First-principles data

Q: What does DFT (PBEsol) give for rhombohedral manganese titanium tin oxide MnTi2SnO6 (space group R3) (+2% equibiaxial strain in (0001))?
A: The lattice constant a is 5.461 Å, the lattice constant c is 13.47 Å, the density is 5.234 g/cm³, the mean distance to the nearest neighbour is 1.975 Å, the shortest distance from Ti to its first shell of neighbours is 1.868 Å and the longest distance from Ti to its first shell of neighbours is 2.111 Å.

Q: What does DFT (PBEsol) give for tetragonal vanadium selenide V2Se5 (space group I4/mmm) (remark: without LO-TO splitting)?
A: The highest zone-center phonon is 332 cm-1.

Q: What does DFT (PBE) give for monoclinic gallium aluminum oxide GaAlO3 (space group Cm) ((001) biaxial strain, ε_∥ = -3%, ε_⊥ = 0)?
A: The hole mass (harmonic mean over directions) is 2.671 m_e, the energy relative to the unstrained cell is 24.74 meV/atom and the mean in-plane stress, positive in tension is -12.94 GPa.

Task: estimate the DFT (PBE) result for tetragonal NbTiCN (space group P4/mmm).
Answer: density of states within about 0.2 eV of the Fermi level 0.378 states/eV per atom and mean Fermi velocity 7.242 10⁵ m/s

Task: estimate the PW91 result for a free-standing 2D crystal of gold bromide AuBr.
Answer: electron affinity 3.38 eV

Q: What does PET-MAD-S 1.6 (machine-learned potential) give for monoclinic Ge5HfN8 (space group Pm)?
A: The shear modulus (Hill average) is 33.32 GPa and the Young's modulus (Hill average) is 93.67 GPa.

Q: What does DFT (PBEsol) give for rock-salt LiCl (space group Fm-3m) (+1.5% biaxial strain in the (110) plane)?
A: The volume is 16.6 Å³/atom.
Measurements on unstrained LiCl (Fm-3m) find a volume of 17.00 Å³/atom (diffraction).

Q: What does RPBE give for Cs2AuMnCl6 (space group P-3m1) (at 8 GPa)?
A: The density of states within about 0.2 eV of the Fermi level is 0.310 states/eV per atom, the spin polarisation near the Fermi level is 83.06 % and the largest spin moment on one atom is 3.978 μB.

Q: What does SevenNet-l3i5 (machine-learned potential) give for trigonal Au-Cu-Sn compound AuCu5Sn6 (space group P-3m1)?
A: The shear modulus (Hill average) is 18.44 GPa, the Young's modulus (Hill average) is 51.08 GPa, the elastic constant C11 is 91.14 GPa, the elastic constant C12 is 70.47 GPa, the elastic constant C13 is 58.03 GPa and the elastic constant C33 is 111.2 GPa.

Q: What does DFT-LDA give for monoclinic ordered Sn0.125Si0.875C (space group Cm) (remark: doubtful)?
A: The electron effective mass is 0.35 m_e.

Q: What does DFT (PBE) give for WGeSi (space group Cmcm)?
A: The volume is 14.5 Å³/atom.

Q: What does GFN1-xTB (tight binding) give for cubic Si3C5 (space group P-43m) (-1.5% equibiaxial strain in (001))?
A: The lowest optical phonon at the zone centre (negative if imaginary) is 352.2 cm⁻¹.

Task: estimate the DFT-LDA result for cubic zinc selenide ZnSe (space group F-43m) (using the ZnS cell parameters) (remark: without LO-TO splitting).
Answer: highest zone-center phonon 291 cm-1
As measured, unstrained ZnSe (zincblende, F-43m) has a highest zone-centre phonon of 207 cm⁻¹ (Raman scattering).

Task: estimate the r2SCAN meta-GGA result for tetragonal Ti-W-Co compound TiW3Co8 (space group P-4m2).
Answer: density of states within about 0.4 eV of the Fermi level 1.060 states/eV per atom, spin polarisation near the Fermi level -17.73 % and largest spin moment on one atom 1.803 μB

Task: estimate the DFT (PBEsol) result for Sr2HfTiO6 (space group Fm-3m) (+1.6% biaxial strain in the (001) plane).
Answer: hole mass (harmonic mean over directions) 1.201 m_e, energy relative to the unstrained cell 7.358 meV/atom and mean in-plane stress, positive in tension 5.850 GPa

Task: estimate the SevenNet-0 (machine-learned potential) result for cubic ZrO2 (space group Fm-3m) (at 2 GPa).
Answer: volume 11.3 Å³/atom
In experiments on ZrO2 (Fm-3m) at ambient pressure, the volume is 11.34 Å³/atom (diffraction).

Q: What does rev-vdW-DF2 give for tetragonal BSb (space group P4/nmm)?
A: The density is 6.057 g/cm³, the mean distance to the nearest neighbour is 2.207 Å, the lattice constant a is 2.862 Å, the lattice constant c is 8.872 Å and the mean distance from the B site to its 12 nearest neighbours is 2.720 Å.

Q: What does r2SCAN meta-GGA give for a free-standing 2D crystal of ZrSSe (remark: doubtful)?
A: The ionization potential is 6.14 eV.

Q: What does DFT (PBE) give for In2AlSb3 (space group P3m1)?
A: The density is 5.013 g/cm³, the mean distance to the nearest neighbour is 2.787 Å, the lattice constant a is 4.594 Å, the lattice constant c is 22.54 Å and the mean distance from the In site to its 4 nearest neighbours is 2.846 Å.

Task: estimate the DFT (PBE) result for tetragonal ordered Ga0.6Al0.4N (space group I-4m2) (under uniaxial strain of +0.5% in the [001] direction).
Answer: hole mass (harmonic mean over directions) 0.502 m_e, energy relative to the unstrained cell 0.136 meV/atom and uniaxial stress, positive in tension 0.834 GPa

Task: estimate the DFT (PBE) result for triclinic sodium manganese oxide NaMnO2 (space group P-1) (4.5 GPa).
Answer: magnetic moment 0.00 μB/atom

Task: estimate the GLLB-SC result for a free-standing 2D crystal of SnSb2Te4.
Answer: electron effective mass 0.11 m_e

Q: What does DFT (PBEsol) give for Sn4Ge3Si5 (space group Cm) (+1% biaxial strain in the (100) plane)?
A: The lattice constant a is 10.07 Å, the lattice constant b is 4.176 Å, the lattice constant c is 16.19 Å, the density is 4.289 g/cm³, the mean distance to the nearest neighbour is 2.480 Å and the shortest distance from Ge to its first shell of neighbours is 2.418 Å.

Q: What does DFT (PBE) give for PdNiZn2 (space group P4/mmm)?
A: The formation energy is -0.38 eV/atom.

Task: estimate the GFN1-xTB (tight binding) result for orthorhombic tungsten molybdenum vanadium sulfide WMo2VS8 (space group Imm2) ((010) biaxial strain, ε_∥ = -3.6%, ε_⊥ = 0) (remark: doubtful: it relaxed to a cell whose proportions differ from the given one's by over 8%).
Answer: density of states within about 0.4 eV of the Fermi level 0.358 states/eV per atom, energy relative to the unstrained cell 24.81 meV/atom and mean in-plane stress, positive in tension -7.130 GPa

Task: estimate the PET-OMat-S (machine-learned potential) result for Fe2Co3Ni3 (space group Pmmm).
Answer: volume 11.0 Å³/atom

Q: What does r2SCAN meta-GGA give for monoclinic hafnium ruthenium nickel silicide HfRu2NiSi4 (space group Pm) (under uniaxial strain of +0.5% in the [001] direction)?
A: The density of states within about 0.2 eV of the Fermi level is 0.295 states/eV per atom, the energy relative to the unstrained cell is 0.169 meV/atom and the uniaxial stress, positive in tension is 0.767 GPa.

Q: What does PET-OMAD-S (machine-learned potential) give for MoReS2Te2 (space group Imm2) (+1.5% biaxial strain in the (001) plane)?
A: The energy relative to the unstrained cell is 2.750 meV/atom and the mean in-plane stress, positive in tension is 1.279 GPa.

Q: What does PET-OMat-S (machine-learned potential) give for cubic hafnium nickel silicide HfNiSi (space group F-43m) (under uniaxial strain of +2.25% in the [001] direction)?
A: The volume is 16.2 Å³/atom.

Task: estimate the DFT (PBEsol) result for orthorhombic Ba-Mn-Pb-Bi compound BaMnPbBi (space group Imm2) (+3.6% axial strain along [001] at fixed cross-section).
Answer: magnetic moment 0.01 μB/atom

Task: estimate the r2SCAN meta-GGA result for Mg2ZnO3 (space group P-3m1).
Answer: volume 9.4 Å³/atom

Task: estimate the DFT-LDA result for alpha-GeSe (space group Pnma).
Answer: bulk modulus 39 GPa
Experimentally, it has a bulk modulus of 37.9 GPa.